First-principles data

CaC₆ in P6/mmm, hexagonal, spin-orbit: if heavy by isotropic Eliashberg theory in r2SCAN → superconducting temperature by isotropic Eliashberg theory 18.3 K; vs measured: CaC6 (R-3m): superconducting temperature = 11.5 K (first stage)
Ag₂BiNi₂V₃O₁₂(001) slab in I4₁/acd, tetragonal by r2SCAN+U (remark: may be polar) → surface energy 0.99 J/m2
Ba2TiNb4O9 in P4/mmm by r2SCAN meta-GGA → volume 13.1 Å³/atom
Ni₁₇O₂₄ in P2/m, monoclinic by r2SCAN+U → bulk modulus 126 GPa
rock-salt yttrium monotelluride(100) slab by DFT-LDA → surface energy 0.45 J/m2
Ba6HfO8 in Fm-3m, (100) surface by r2SCAN meta-GGA → surface energy 0.46 J/m2
NaCl-type ytterbium telluride by r2SCAN+rVV10 → density 8.27 g/cm³, energy above competing phases -224 meV/atom, cohesive energy 4.21 eV/atom
HgPo in Pnnm by r2SCAN+rVV10 → volume 35.5 Å³/atom; vs measured: HgPo (Fm-3m): volume = 30.52 Å³/atom (diffraction)
W2Si3O12 in C2/c, (110) surface by r2SCAN meta-GGA → surface energy 0.92 J/m2
Cd2GeSiP4 in I-4 by DD-r2SCANH with spin-orbit coupling → excess of the least direct gap over the band gap by DD-r2SCANH 0.04 eV
Cs₂SrPdF₆ in Fm-3m, cubic by a learned potential, quasi-harmonic to first order, on a structure that the potential relaxed and DFT didn't → mean linear thermal expansion at 300 K by a learned potential 12.4 10⁻⁶/K, mean linear thermal expansion from 300 to 1000 K by a learned potential 13.5 10⁻⁶/K, mean Grüneisen parameter at 300 K by a learned potential 1.08, thermal pressure coefficient at 300 K by a learned potential 2.20 MPa/K, thermal expansion along a at 300 K by a learned potential 12.4 10⁻⁶/K, thermal expansion along b at 300 K by a learned potential 12.4 10⁻⁶/K
Na₂CuAsS₄ in I-4, tetragonal by r2SCAN meta-GGA → electronic permittivity by r2SCAN 5.95